Computed values

As measured, GaAlO3 (alloy, R-3c) has a band gap of 6.45 eV (film, XPS energy-loss onset). We ran HSE06@PBE on the (100) facet of beta-GaAlO3 (5.2 Å slab) and found that its calculated band gap is 3.96 eV.
As measured, BiLi3 (Fm-3m) has a band gap of 0.7 eV (thermal gap). When orthorhombic BiLi3 (Immm) is calculated with GW (G₀W₀@PBE), the calculated band gap is 0.77 eV.